Crystal & Space group & System & measured & Functional & Remark & Result \\
\hline
Nb1 S2 Se2 W1 & P3m1 & neutral interstitial Li (Li_i), calculated in a cell of 24 atoms & - & PBE+D3(BJ) & doubtful & near-Fermi-level density of states (DOS, window half-width ≈ 0.4 eV) 0.301 states/eV per atom \\
Ge2 N3 Na1 & Cmc21 & - & - & HSE06@PBE & - & theoretical band gap 3.60 eV \\
CdI2-type hafnium disulphide & - & two-dimensional crystal, 3-layer & - & optB88-vdW & - & IP 6.73 eV \\
In1 N2 Sc1 & R-3m & neutral vacancy on the Sc sublattice (V_Sc), 32-site supercell, all Δμ = 0 relative to the elemental phases & - & r²SCAN & doubtful & E_form 9.81 eV \\
yttrium chromite (YCrO3) & Pnma & (100) surface, 5.5 Å thick layer & - & GGA-PBEsol & not the ground state & IP 3.80 eV \\
As2 Bi1 Ga3 & I-4m2 & (100) surface, 6.3 Å thick layer & - & PBEsol+D3(BJ) & - & WF 4.41 eV \\
In4 S1 Se3 & C2/m & - & - & LDA & - & harmonic mean of the directional hole effective masses 0.118 m_0 \\
Bi1 S3 Sb3 Te3 & - & two-dimensional crystal & - & LDA & doubtful & IP 5.59 eV \\
Ge6 S1 Te5 & - & two-dimensional crystal & - & PW91 & - & conduction band minimum below the vacuum level 3.41 eV \\
Ge1 Si11 & Cm & neutral vacancy on the Si sublattice (V_Si) (site 9 of 11), calculated in a cell of 36 atoms & - & r²SCAN & doubtful: the moment doesn't fit the electron count, so bands are partly filled on this k-mesh & total spin magnetic moment of the cell 0.500 Bohr magnetons; maximum local spin moment 0.138 Bohr magnetons \\
I1 Mo1 P1 & P63mc & Se at the I position (Se_I), on 1 of 8 sublattice sites & - & r²SCAN+rVV10 & - & lattice parameter a 3.374 Å; unit cell dimension c 12.64 Å; average distance from the dopant site to its 3 nearest neighbors 2.541 Å; change in cell volume per atom -1.130 % \\
Al5 Nb3 & Pmmm & Hg at the Al position (Hg_Al) (site 1 of 4), on 1 of 20 sublattice sites & - & GGA-PBE & - & near-Fermi-level density of states (DOS, window half-width ≈ 0.4 eV) 0.501 states/eV per atom \\
InGaAsSb & R3m & (11-20) surface, 6.4 Å film & - & GGA-PBE & - & IP 4.73 eV \\
beta-Nb2N & P-31m & (10-10) surface, 4.6 Å film & - & revPBE & - & WF 3.07 eV \\
As2 Ir2 La1 & P4/nmm & (110) surface, 4.3 Å thick layer & - & GGA-PBE & - & WF 3.42 eV \\
Br1 P1 Ti2 & P-6m2 & S at the Br position (S_Br), 11.1% S doping & - & GGA-PBEsol & doubtful: the average over energy may be far from the value at the Fermi level itself, and can even change the other way & near-Fermi-level density of states (DOS, window half-width ≈ 0.4 eV) 0.412 states/eV per atom \\
A15 Nb3Sn & Pm-3n & - & volume 18.49 Å³/atom (diffraction) & r²SCAN & - & atomic volume 18.6 A^3/atom \\
Ge1 Sb2 Se4 & R3m & two-dimensional crystal, 2-layer & - & optB88-vdW & doubtful & WF 4.75 eV \\
In1 N3 Sc2 & Immm & (001) surface, 19.4 Å thick layer & - & LDA & - & IP 3.74 eV \\
GaVC2 & P3m1 & (11-20) surface, 5.1 Å film & - & GGA-PBEsol & - & γ_surf 1.51 J/m^2 \\
Al3 Cu1 Pt1 & P3m1 & (11-20) surface, 4.2 Å thick layer & - & GGA-PBE & - & mean NN distance 2.523 Å; film thickness t from the outermost nuclear positions 2.233 Å; shortest nearest-neighbor distance 2.506 Å \\
Ag1 Al1 Cd1 Sc1 & F-43m & - & - & GGA-PBEsol & - & lattice parameter a 6.643 Å; crystal density 6.621 g cm⁻³; mean NN distance 2.877 Å; shortest nearest-neighbor distance 2.877 Å \\
Cu1 Mg1 O2 & P21/m & Ag at the Cu position (Ag_Cu) (site 2 of 2), on 1 of 8 sublattice sites & - & SevenNet-0 (machine-learned potential) & - & ΔE_sub 1.01 eV \\
Pb4S3Se & R-3m & Br substituting for S (site 2 of 2), 1 in 12 & - & GGA-PBE & doubtful & ΔE_sub 0.11 eV \\